| formula | space group | functional | V/N [Å³/atom] | measured |
|---|---|---|---|---|
| β-cristobalite AlPO4 | F-43m | r²SCAN-L | 17.5 | AlPO4 (P3221): volume 12.88 Å³/atom (298 K, diffraction) |
| CuRh2Pt | I-4m2, no. 119 | r²SCAN | 13.6 | - |